Calculated properties

| compound | space group | case | experiment | method | remark | magnetic moment per atom [μB/atom] |
|---|---|---|---|---|---|---|
| tetragonal Gd3HfO | P-4m2, tetragonal | - | - | PBEsol+U | - | 0.00 |
| cubic FeIr7 | Fm-3m, cubic | external pressure of 10 GPa | - | LDA | not the ground state | 0.00 |
| tetragonal MnFeAl4 | P4/mmm, tetragonal | - | - | PBEsol | - | 0.16 |
| tetragonal GdIr2Si2 | I4/mmm, tetragonal | (001) biaxial strain, ε = -1% | - | PBEsol | - | 0.00 |
| MnFeAl3 | Cmcm | - | - | LDA+SOC | - | 0.29 |
| TiAs | P-6m2 | - | - | LDA (VWN) | - | 0.28 |
| tetragonal Mn3RuSn8 | P422, tetragonal | - | - | MS2 | - | 0.76 |
| orthorhombic Hf2ZrVN4 | Pmmm, orthorhombic | - | - | r2SCAN+D3(BJ) | - | 0.27 |
| MnFe2Si | Fm-3m | +1.6% biaxial strain in the (110) plane, other dimensions held | unstrained MnFe2Si (Fm-3m): saturation moment per atom 0.625 μB (isothermal magnetization at 100 K) | PBEsol | - | 0.75 |
| monoclinic Ni2As2O7 | C2/m, monoclinic | external pressure of 15 GPa | - | mBEEF | - | 0.36 |
| rhombohedral CdHg2Mn2O5 | R3m, rhombohedral | using the CdHg2Zn2O5 cell parameters | - | PBEsol | - | 0.90 |
| trigonal Mn2OSe | P3m1, trigonal | external pressure of 1 GPa | - | HSE06 | - | 2.50 |
| tau-MnAl | P4/mmm | - | - | SCAN | - | 1.34 |
| LiNi7 | Fm-3m | - | - | HSE06 | - | 0.66 |
| tetragonal V2Mn3 | I4/mmm, tetragonal | using the V2Ru3 cell parameters | - | PBEsol+SOC | doubtful | 0.56 |
| tetragonal ErMn2Si2 | I4/mmm, tetragonal | - | - | HSE06 | - | 2.08 |
| trigonal CoCu2 | P-3m1, trigonal | - | - | PBEsol | - | 0.48 |
| monoclinic PtCo4Pd | P2/m, monoclinic | - | - | optB88-vdW | - | 1.23 |
| B2 MnPd | Pm-3m | +2.4% biaxial strain in the (001) plane, other dimensions held | - | HSE06 | not the ground state | 2.39 |
| CoPt5 | P-62m | - | - | LDA | - | 0.63 |
| tetragonal Sr2K2NiO2S2 | I4/mmm, tetragonal | - | - | PBEsol | - | 0.10 |
| FeNbO4 | Pnc2 | - | - | BLYP+U | not the ground state | 0.83 |
| L12 MnNi3 | Pm-3m, cubic | (001) biaxial strain, ε = +0.8% | unstrained MnNi3 (Cu3Au(L1_2) type, ordered, Pm-3m): saturation moment per atom 1.1 μB (extrapolated to 0 K, highest reported value) | HSE06 | - | 1.47 |
| orthorhombic Pd5Mn | Cmmm, orthorhombic | - | - | PBEsol+SOC | - | 0.85 |
| tetragonal LuCo2 | I4_1/amd, tetragonal | - | - | HISS | - | 0.62 |
| tetragonal VNi3 | I4/mmm, tetragonal | using the TaNi3 cell parameters | - | LDA | - | 0.00 |
| tetragonal Co2Ni3Ag | P4/mmm, tetragonal | (001) biaxial strain, ε = +1.5% | - | LDA | - | 0.91 |
| cubic Cr3Al | Pm-3n, cubic | using the Cr3Si cell parameters | - | PBEsol | - | 0.00 |
| Cu3Au-type PtNi3 | - | - | saturation moment per atom 0.38 μB (Cu3Au type (L1_2), ordered, annealed, ordered; extrapolated to 0 K) | WC | - | 0.58 |
| tetragonal Sr2CrTaO6 | I4/m, tetragonal | - | - | PBEsol+U | not the ground state | 0.30 |
| MnSe | I-4m2 | - | - | DD-r2SCANH | - | 0.00 |
| L21 TaCo2Al | - | -2.25% biaxial strain in (001), no Poisson relaxation | unstrained TaCo2Al (Fm-3m): saturation moment per atom 0.375 μB | PBEsol | - | 0.46 |